DFT results

Stillinger-Weber (force field) run on ordered HgS0.8Se0.2 (Imm2, #44) finished: V/N = 25.7 Å³/atom
LDA run on SrPbZr2O6 (I-42m, #121) (remark: doubtful: it includes the strain energy of another functional's geometry) finished: formation energy from the elements = -3.25 eV per atom
PBEsol run on Ge7C (P-43m, #215) finished: formation energy from the elements = 0.30 eV per atom
MACE-MPA-0 (machine-learned potential) run on cubic perovskite PbSnO3 (Pm-3m), started as Pm-3m finished: V/N = 14.0 Å³/atom; vs experiment: PbSnO3 (Fd-3m): volume 15.39 Å³/atom (diffraction)
PBEsol run on ordered Ga0.75Al0.25N (P-43m, #215), biaxially strained by +2% in the (001) plane (remark: without LO-TO splitting) finished: top zone-centre optical mode = 680 cm⁻¹
PET-OMAD-S (machine-learned potential) run on SiO2 (C2221, #20), uniaxially strained by +2% along [001] finished: V/N = 15.7 Å³/atom; vs experiment: unstrained SiO2 (C2221): volume 15.08 Å³/atom (diffraction)
MACE-MPA-0 (machine-learned potential) run on RuNiSi4 (R-3m) finished: V/N = 14.4 Å³/atom
PET-MAD-S 1.6 (machine-learned potential) run on Si6Ge3CSn2 (P1, #1), biaxially strained by +2% in the (010) plane finished: E(ε) − E(0) = 8.500 meV/atom, mean in-plane normal stress in the tension-positive convention = 3.195 GPa
LDA run on InGa2AlP4 (Cm) finished: average P-site bond length (4 nearest neighbors) = 2.391 Å
PBE run on Mg3N2O8 (P21/c), -1% uniaxial strain along [001] finished: E(ε) − E(0) = 0.505 meV/atom, longitudinal stress in uniaxial tension (+) or compression (−) = -1.160 GPa
MACE-MPA-0 (machine-learned potential) run on SrAl2TiO6 (P-3m1, #164) (remark: without LO-TO splitting) finished: top zone-centre optical mode = 894 cm⁻¹
PBE+D3(BJ) run on Ag2H2PCl (Amm2, #38) finished: V/N = 15.1 Å³/atom
PBE run on PtMoTe4 (P-6m2, #187), biaxially strained by +1% in the (0001) plane finished: D(E) averaged from about 0.2 eV below to about 0.2 eV above EF = 0.484 states/eV per atom
TPSS run on La2TiCoO6 (Fm-3m), at 8 GPa finished: D(E) averaged from about 0.2 eV below to about 0.2 eV above EF = 0.227 states/eV per atom, spin polarization P close to the Fermi level = 99.98 %, largest atomic spin magnetic moment = 0.925 μB; vs experiment: La2TiCoO6 (P21/c) at ambient pressure: ordered moment 2.88 μB (for Co, 1.5 K, neutron powder diffraction)
GW (G0W0 from PBE) run on B2Al2N3P (Pm, #6) finished: calculated electronic band gap = 2.25 eV
PET-OMat-S (machine-learned potential) run on ordered Cd0.5Zn0.5Te (R3m, #160), 2 GPa (remark: without LO-TO splitting) finished: top zone-centre optical mode = 177 cm⁻¹
PBEsol run on ordered Hg0.5Zn0.5S (R3m, #160), -2.4% biaxial strain in (11-20), no Poisson relaxation finished: mean in-plane normal stress in the tension-positive convention = -4.117 GPa
PBEsol run on AgCu3O2 (R-3m) finished: V/N = 13.8 Å³/atom
PBEsol run on Pa3Sb4 (I-43d, #220), uniaxially strained by -1% along [110] finished: D(E) averaged from about 0.4 eV below to about 0.4 eV above EF = 2.120 states/eV per atom, E(ε) − E(0) = 0.953 meV/atom, longitudinal stress in uniaxial tension (+) or compression (−) = -1.230 GPa
PBE0@PBE run on MgSn5O6 (P4mm, #99), biaxially strained by +1.5% in the (001) plane finished: calculated electronic band gap = 1.80 eV
PBE run on Cr10In2SnGe3 (Fmm2) finished: V/N = 15.2 Å³/atom
PBEsol run on PTaO4 (Cmmm) finished: ρ_calc = 8.045 g/cm^3, avg. NN distance rNN = 1.770 Å, lattice constant a = 6.467 Å, lattice parameter b = 6.544 Å, unit-cell edge length c = 2.692 Å, average P-site bond length (6 nearest neighbors) = 1.739 Å
PBE run on 4H-SiC, uniaxially strained by +1% along [0001] finished: hole effective mass (harmonic mean over directions) = 0.694 m0, E(ε) − E(0) = 1.687 meV/atom, longitudinal stress in uniaxial tension (+) or compression (−) = 5.121 GPa; vs experiment: unstrained SiC (4H, P63mc): hole mass 1 m_e (300 K)
PBE run on NaSi (Fm-3m, #225) finished: formation energy from the elements = 0.92 eV per atom